First-principles data

* SrLaGaO4 [I4mm], +1.5% biaxial strain in the (110) plane: DFT (PBEsol) cell parameter a 3.846 Å, c lattice constant 12.67 Å, mass per unit volume 6.386 g/cc, mean nearest-neighbour distance 2.123 Å, min. La–1NN distance 2.404 Å, longest La–X distance (X = first-shell neighbor) 2.774 Å [experiment: unstrained SrLaGaO4 (K2NiF4 type, I4/mmm): density 6.388 g/cm³]
* PbMo₆Se₄S₄ [P1̄]: DFT (PBE) cell parameter a 6.691 Å, cell length b 6.790 Å, c lattice constant 6.799 Å, mass per unit volume 6.599 g/cc, mean nearest-neighbour distance 2.488 Å, min. Pb–1NN distance 2.891 Å
* FeScGe [P6̄2m], -1.6% uniaxial strain along [0001]: DFT (PBE) cell parameter a 6.514 Å, c lattice constant 3.902 Å, mass per unit volume 6.026 g/cc, mean nearest-neighbour distance 2.577 Å, min. Fe–1NN distance 2.459 Å, longest Fe–X distance (X = first-shell neighbor) 2.592 Å [experiment: unstrained FeScGe (hexagonal Fe2P-type, P-62m): a = 6.541, c = 3.89 Å (single crystal, powder X-ray diffraction)]
* ordered AlP₀.₅As₀.₅ [Cm], at 3 GPa: DFT (PBEsol) cell parameter a 12.93 Å, cell length b 3.902 Å, c lattice constant 6.750 Å, mass per unit volume 3.168 g/cc, mean nearest-neighbour distance 2.367 Å, min. As–1NN distance 2.418 Å
* CuSe2O5 [C2/c], +1.5% biaxial strain in the (010) plane: r2SCAN+D3(BJ) (remark: not the ground state) cell parameter a 12.44 Å, cell length b 4.848 Å, c lattice constant 7.911 Å, mass per unit volume 4.540 g/cc, mean nearest-neighbour distance 1.732 Å, min. Se–1NN distance 1.675 Å [experiment: CuSe2O5 (monoclinic, C2/c): a = 12.3 Å (single crystal, 6 K, single-crystal neutron diffraction, on the paper's own axes)]
* SnSi₃C₂Ge₂ [P3m1]: rev-vdW-DF2 cell parameter a 3.089 Å, c lattice constant 31.03 Å, mass per unit volume 4.821 g/cc, mean nearest-neighbour distance 2.211 Å
* Cu₃Mn₄NdO₁₂ [Im3̄]: PBE+U cell parameter a 7.457 Å
* NiRbF₄ [Pmmn]: PBE+U cell parameter a 7.656 Å, cell length b 7.658 Å, c lattice constant 6.244 Å
* cubic AlLaO₃, -1% biaxial strain in the (111) plane: DFT (PBEsol) cell parameter a 3.753 Å, mass per unit volume 6.721 g/cc, mean nearest-neighbour distance 2.029 Å, min. O–1NN distance 1.876 Å, longest O–X distance (X = first-shell neighbor) 1.876 Å, ε_zz (z normal to the (111) plane) 0.494 % [experiment: unstrained AlLaO3 (E2_1 (perovskite type), Pm-3m): a = 3.79 Å (listed as cubic, diffraction); unstrained AlLaO3 (rhombohedral perovskite, R-3c): density 6.51 g/cm³]
* SnSi₃CGe₃ [Cm], +0.5% biaxial strain in the (100) plane: DFT (PBEsol) cell parameter a 12.54 Å, cell length b 3.854 Å, c lattice constant 6.667 Å, mass per unit volume 4.528 g/cc, mean nearest-neighbour distance 2.191 Å, min. Sn–1NN distance 2.302 Å
* MgMn2NiB2 [P6422]: DFT (PBE) cell parameter a 4.996 Å, c lattice constant 8.986 Å
* α-MnTe: DFT (PBE) cell parameter a 4.100 Å, c lattice constant 6.446 Å, mass per unit volume 6.461 g/cc, mean nearest-neighbour distance 2.864 Å [experiment: a = 4.132, c = 6.712 Å (NiAs type), density 6.062 g/cm³ (α, NiAs type, 298 K, X-ray unit cell volume)]
* Ti₂LaKO₆ [P4/mmm]: DFT (PBE) cell parameter a 3.933 Å, c lattice constant 7.886 Å, mass per unit volume 5.032 g/cc, mean nearest-neighbour distance 2.115 Å
* CrBaO₂ [P4/mmm]: DFT (PBE) cell parameter a 3.991 Å, c lattice constant 3.927 Å, mass per unit volume 5.875 g/cc, mean nearest-neighbour distance 2.197 Å, min. Ba–1NN distance 2.800 Å, longest Ba–X distance (X = first-shell neighbor) 2.800 Å
* Ge3Si3N8 [Pm], -1.5% uniaxial strain along [010]: DFT (PBEsol) cell parameter a 7.840 Å, cell length b 2.948 Å, c lattice constant 7.865 Å, mass per unit volume 4.357 g/cc, mean nearest-neighbour distance 1.758 Å, min. Si–1NN distance 1.723 Å
* SiGe [P-3m1], +2.4% biaxial strain in the (0001) plane: DFT (PBEsol) cell parameter a 4.010 Å, c lattice constant 12.82 Å, mass per unit volume 3.749 g/cc, mean nearest-neighbour distance 2.413 Å, min. Ge–1NN distance 2.443 Å, longest Ge–X distance (X = first-shell neighbor) 2.474 Å
* VTi₃O₈ [C222], -3% uniaxial strain along [100]: DFT (PBEsol) cell parameter a 5.171 Å, cell length b 9.601 Å, c lattice constant 5.400 Å, mass per unit volume 3.995 g/cc, mean nearest-neighbour distance 1.908 Å, min. V–1NN distance 1.891 Å
* kesterite SnZnCu₂Se₄ [I4̄], -1.2% biaxial strain in the (001) plane: DFT (PBEsol) cell parameter a 5.598 Å, c lattice constant 11.50 Å, mass per unit volume 5.778 g/cc, mean nearest-neighbour distance 2.416 Å, min. Sn–1NN distance 2.582 Å, longest Sn–X distance (X = first-shell neighbor) 2.582 Å [experiment: unstrained SnZnCu2Se4 (I-4): a = 5.692, c = 11.344 Å (powder X-ray diffraction), density 5.67 g/cm³]
* Hf4CN2 [Cmme], at 10 GPa: r2SCAN meta-GGA cell parameter a 6.340 Å, cell length b 9.019 Å, c lattice constant 6.338 Å, mass per unit volume 13.82 g/cc, mean nearest-neighbour distance 2.210 Å, min. Hf–1NN distance 2.168 Å
* CuRbO [I4/mmm]: r2SCAN meta-GGA cell parameter a 9.496 Å, c lattice constant 5.823 Å, mass per unit volume 4.175 g/cc, mean nearest-neighbour distance 2.168 Å [experiment: a = 9.541, c = 5.812 Å (diffraction)]
* TaGaPb₂N₄ [P4mm], at 6 GPa: DFT (PBEsol) cell parameter a 3.847 Å, c lattice constant 7.582 Å, mass per unit volume 10.67 g/cc, mean nearest-neighbour distance 2.033 Å, min. Pb–1NN distance 2.219 Å, longest Pb–X distance (X = first-shell neighbor) 2.360 Å
* ZnEu₂P₂ [Cmc2₁]: PBE+U cell parameter a 4.184 Å, cell length b 15.96 Å, c lattice constant 7.374 Å [experiment: a = 4.178, b = 15.925, c = 7.301 Å (200 K, diffraction, on the paper's own axes)]
* ordered Ga₀.₂₅In₀.₇₅Sb [Amm2], +2.4% uniaxial strain along [010]: DFT (PBEsol) cell parameter a 4.539 Å, cell length b 9.308 Å, c lattice constant 12.68 Å, mass per unit volume 5.590 g/cc, mean nearest-neighbour distance 2.753 Å, min. Sb–1NN distance 2.703 Å
* MoO₃-II: rVV10 cell parameter a 3.944 Å, cell length b 3.715 Å, c lattice constant 7.243 Å, mass per unit volume 4.630 g/cc, mean nearest-neighbour distance 1.778 Å, conventional unit-cell parameter β 103.4 degrees [experiment: a = 3.954, b = 3.687, c = 7.095 Å (on the paper's own axes); MoO3 (Pnma): density 4.7 g/cm³ (given as relative density)]
* laurite (RuS₂): r2SCAN meta-GGA cell parameter a 5.630 Å, mass per unit volume 6.148 g/cc, mean nearest-neighbour distance 2.240 Å, min. S–1NN distance 2.181 Å, longest S–X distance (X = first-shell neighbor) 2.360 Å [experiment: a = 5.57 Å (C2 (pyrite type)), density 6.248 g/cm³ (pyrite, 298 K, X-ray diffraction)]
* AgCuK₄P₂ [C2/m]: DFT (PBEsol) cell parameter a 7.491 Å, cell length b 9.757 Å, c lattice constant 5.766 Å, mass per unit volume 3.073 g/cc, mean nearest-neighbour distance 2.794 Å, conventional unit-cell parameter β 91.54 degrees
* GaInO₃ [R3̄], +1.6% biaxial strain in the (0001) plane: DFT (PBEsol) cell parameter a 5.326 Å, c lattice constant 13.92 Å, mass per unit volume 6.775 g/cc, mean nearest-neighbour distance 2.005 Å, min. O–1NN distance 1.975 Å, longest O–X distance (X = first-shell neighbor) 2.285 Å
* Mn₂OSe [P4̄m2], -1% biaxial strain in the (001) plane: DFT (PBEsol) cell parameter a 3.614 Å, c lattice constant 4.778 Å, mass per unit volume 5.450 g/cc, mean nearest-neighbour distance 2.073 Å, min. Se–1NN distance 2.468 Å, longest Se–X distance (X = first-shell neighbor) 2.468 Å
* ordered WS₀.₅Se₁.₅, freestanding sheet: DFT (PBE) cell parameter a 3.287 Å, cell length b 5.689 Å, mean nearest-neighbour distance 2.483 Å, separation of the outermost nuclei along the surface normal 3.414 Å
* PtNi5 [P2/m], +0.75% uniaxial strain along [010]: DFT (PBE) cell parameter a 4.377 Å, cell length b 2.625 Å, c lattice constant 6.204 Å, mass per unit volume 11.38 g/cc, mean nearest-neighbour distance 2.496 Å, min. Ni–1NN distance 2.469 Å
* trigonal Te [P3₁21], -1% uniaxial strain along [11-20]: PBE+D3(BJ) cell parameter a 4.308 Å, c lattice constant 5.991 Å, mass per unit volume 6.645 g/cc, mean nearest-neighbour distance 2.917 Å, min. Te–1NN distance 2.916 Å, longest Te–X distance (X = first-shell neighbor) 2.919 Å [experiment: unstrained Te (A8, P3121): density 6.23 g/cm³ (X-ray); unstrained Te (α (γSe type), P3121): a = 4.457, c = 5.926 Å (298 K)]
* Ta₂NbHf₂C₅ [Imm2]: DFT (PBE) cell parameter a 3.211 Å, cell length b 4.543 Å, c lattice constant 16.05 Å, mass per unit volume 12.36 g/cc, mean nearest-neighbour distance 2.251 Å, min. C–1NN distance 2.234 Å